FrGaO2 in I-42d, tetragonal / r2SCAN (remark: without LO-TO splitting) / highest phonon wavenumber at q = 0 (without LO–TO splitting) 823 cm⁻¹
Y3Ir2CuAl3 in P-62m, hexagonal / r²SCAN+rVV10 / E_form -0.79 eV/atom
V2GaN in R-3m / HSE06 / theoretical band-gap energy 0.00 eV
NiAs-type BaO in P63/mmc, hexagonal, uniaxial [1-100] strain of +2.4%, laterally clamped / PBEsol / low-frequency dielectric constant 30.5; vs lab value: unstrained BaO (Fm-3m): static permittivity = 34 (dielectric measurement up to radio frequencies)